compound, space group, system, method, remark, result, experimental value
Ag2InSeS2, "Cc, monoclinic", +3% biaxial strain in the (001) plane, MACE-MPA-0 (machine-learned potential), -, average volume per atom 26.5 Å³/atom, -
InAl3P4, "Amm2, orthorhombic", -2% biaxial strain in the (100) plane, MACE-MPA-0 (machine-learned potential), -, E(ε) − E(0) 9.617 meV per atom; ⟨σ_∥⟩ (tension positive) -3.484 GPa, -
Cd2SnSSe2, "P-3m1, trigonal", -, HSE06, doubtful, calculated minimum vertical band gap 1.226 eV, -
Zr4TiTaN6, "Amm2, orthorhombic", -1% biaxial strain in the (100) plane, PBEsol, -, density of states within about 0.4 eV of the Fermi energy 0.335 states/eV per atom; E(ε) − E(0) 4.412 meV per atom; ⟨σ_∥⟩ (tension positive) -6.192 GPa, -
LaCu4In, "Cmmm, orthorhombic", on the lattice of LaPd4In, r2SCAN, -, avg. NN distance r_NN 2.750 angstrom; average first-shell bond length around the Cu site 2.873 angstrom, -
MgAl2PbO6, "R3, rhombohedral", on the lattice of MgAl2GeO6, MACE-MPA-0 (machine-learned potential), -, bulk modulus 264 GPa, -
FrCsMnF5, "Pmmm, orthorhombic", -, HSE06, -, direction-averaged hole mass m_h (harmonic mean) 2.640 mₑ; shear modulus (VRH average) 11.02 GPa; E_VRH 28.05 GPa; maximum site-projected spin moment 3.465 μ_B; Hill-averaged Poisson ratio 0.273; longitudinal wave velocity of the polycrystalline aggregate 2.779 km/s, -
Rb2SrCaAsP, Pm, -1.5% uniaxial strain along [100], PBE0, -, calculated bandgap 2.45 eV, -
YPt2Al, "P6_3/mmc, hexagonal", -, PBEsol, -, c33 201.0 GPa; c44 60.52 GPa; Hill-averaged Poisson ratio 0.335; longitudinal wave velocity of the polycrystalline aggregate 4.306 km/s; v_t (polycrystal) 2.146 km/s; elastic-constant Debye temperature T_D 272.3 K, -
SrMgLa2O5, "Immm, orthorhombic", -, PBEsol, -, electron band mass 0.99 mₑ, -
V2Se3, R-3c, -, r2SCAN, not the ground state; doubtful, crystallographic density D_x 6.084 g/cc; avg. NN distance r_NN 2.476 angstrom; unit cell dimension a 6.180 angstrom; lattice parameter c 16.77 angstrom; mean Se-site bond distance (CN = 4) 2.504 angstrom, -
Bi4SnSe4, C2/m, -, r2SCAN, -, average first-shell bond length around the Se site 3.028 angstrom, -
SnSi3O8, "Immm, orthorhombic", -, LAK, -, direction-averaged hole mass m_h (harmonic mean) 1.395 mₑ, -
Rh2NiPtAl4, "Amm2, orthorhombic", at 10 GPa, PBEsol, -, average volume per atom 12.6 Å³/atom, -
ZnMgSe2, "Pmc2_1, orthorhombic", -, r2SCAN, -, formation energy -1.15 eV per atom, -
W2N3, "P6_3/mmc, hexagonal", at 6 GPa, HSE03, -, calculated bandgap 0.00 eV, -
MnCuS2, "R-3m, rhombohedral", -, PET-OMat-S (machine-learned potential), -, shear modulus (VRH average) 22.53 GPa; E_VRH 61.09 GPa; c11 87.89 GPa; c12 24.09 GPa; c13 69.96 GPa; c33 270.0 GPa, -
Mo3S5Se, "P3m1, trigonal", -, r2SCAN+D3(BJ), -, average volume per atom 18.2 Å³/atom, -
antiperovskite Sr3GeO, "Pnma, orthorhombic", "+2.4% uniaxial strain along [010], other dimensions held", PET-OMat-S+D3(BJ) (machine-learned potential), -, E(ε) − E(0) 3.793 meV per atom; uniaxial stress (tension positive) 1.946 GPa, -
C2H4N2S2, P21/c, at 1 GPa, rVV10, -, electron band mass 1.47 mₑ, -
Sn3SSe5, "Cm, monoclinic", -, MGGAC, -, calculated bandgap 1.52 eV, "Sn3SSe5 (alloy, P-3m1): optical gap 1.41 eV (300 K, piezoreflectance)"
InGaSb2, "P3m1, trigonal", -, vdW-DF2, -, shear modulus (VRH average) 17.56 GPa; E_VRH 44.03 GPa; c11 54.51 GPa; c12 20.29 GPa; c13 12.94 GPa; c33 67.14 GPa, -
V2FeCo3, "C2, monoclinic", "+4.5% biaxial strain in the (001) plane, other dimensions held", r2SCAN, doubtful, density of states within about 0.2 eV of the Fermi energy 0.954 states/eV per atom; spin polarisation near the Fermi level -30.58 %; maximum site-projected spin moment 2.681 μ_B, -
gamma-MnO2, "C2/m, monoclinic", -, HISS, not the ground state, maximum site-projected spin moment 2.767 μ_B, "MnO2 (rutile, P42/mnm): ordered moment 2.34 μB (for Mn, neutron scattering)"
Mn3Ge, "I4/mmm, tetragonal", -, PBEsol, -, magnetization M 0.23 μ_B/atom, "saturation moment per atom 0.23 μB (D0_22, 298 K, composition Mn3.4Ge)"
KNi2IO6, R3, -, PBEsol, "not the ground state; doubtful: the run may have ended in a false, metastable or unconverged electronic or spin state", magnetization M 0.39 μ_B/atom, -
K2ZnCdAs2, "P-4m2, tetragonal", -, r2SCAN, doubtful, direction-averaged hole mass m_h (harmonic mean) 0.473 mₑ, -
Ga2AlSb2P, "Imm2, orthorhombic", -, r2SCAN, -, longitudinal wave velocity of the polycrystalline aggregate 4.977 km/s; v_t (polycrystal) 2.903 km/s; elastic-constant Debye temperature T_D 324.4 K, -
Gd2CN2O2, "P-3m1, trigonal", "+1.6% biaxial strain in the (0001) plane, other dimensions held", vdW-DF2, -, calculated bandgap 2.56 eV, -
Zn6SSeTe4, "Cm, monoclinic", -, LDA, -, average volume per atom 25.5 Å³/atom, -
Mo3Pt2NiSi3, "P3m1, trigonal", -, HSE06, -, lowest zone-centre optic mode frequency (negative when imaginary) 49.95 1/cm, -
ZnBiAsO5, "P-1, triclinic", -, r2SCAN, -, average volume per atom 13.4 Å³/atom, -